{"formula": "Ag5Br5Cl2", "sg": "P-1, No. 2", "xc": "HSE06", "calculated energy band gap [eV]": 0.0}
{"formula": "AlTi6C4", "sg": "Cmcm, No. 63", "xc": "r2SCAN", "calculated energy band gap [eV]": 0.0}
{"formula": "AlCsP2S7", "sg": "C2, No. 5", "xc": "HSE06", "calculated energy band gap [eV]": 3.7}
{"formula": "RuNi3Ca2Ge4", "sg": "P-4m2, No. 115", "xc": "r2SCAN", "calculated energy band gap [eV]": 0.0}
{"formula": "Ba2TiSe4", "sg": "P21/m", "xc": "HSE06", "calculated energy band gap [eV]": 2.7}
{"formula": "KH3PO3F", "sg": "P21/c, No. 14", "xc": "HSE06", "calculated energy band gap [eV]": 8.5}
{"formula": "MgAs2Te4", "sg": "R-3m, No. 166", "xc": "HSE06", "calculated energy band gap [eV]": 1.0}
{"formula": "Ta3PbS6", "sg": "P63/mcm, No. 193", "xc": "HSE06", "calculated energy band gap [eV]": 0.0, "measured": "band gap = 0 eV (a metal, no gap)"}
{"formula": "PuScCaO6", "sg": "P-31c, No. 163", "xc": "r2SCAN", "calculated energy band gap [eV]": 2.0}
{"formula": "Fr3CoO3", "sg": "P21/m", "xc": "HSE06", "calculated energy band gap [eV]": 3.2}
{"formula": "HgTl2Cl3F", "sg": "Immm, No. 71", "xc": "HSE06", "calculated energy band gap [eV]": 2.6}
{"formula": "PdFeNb2", "sg": "P4/mmm, No. 123", "xc": "r2SCAN", "calculated energy band gap [eV]": 0.0}
{"formula": "Pd3CuF9", "sg": "Cc, No. 9", "xc": "r2SCAN", "calculated energy band gap [eV]": 0.7}
{"formula": "RbSrCO3F", "sg": "P-6m2, No. 187", "xc": "GW (G₀W₀@r²SCAN)", "calculated energy band gap [eV]": 7.6}
{"formula": "NiPd2Pt9", "sg": "P4/mmm", "xc": "r2SCAN", "calculated energy band gap [eV]": 0.0}
{"formula": "AgPd12B4", "sg": "Im-3, No. 204", "xc": "r2SCAN", "calculated energy band gap [eV]": 0.0}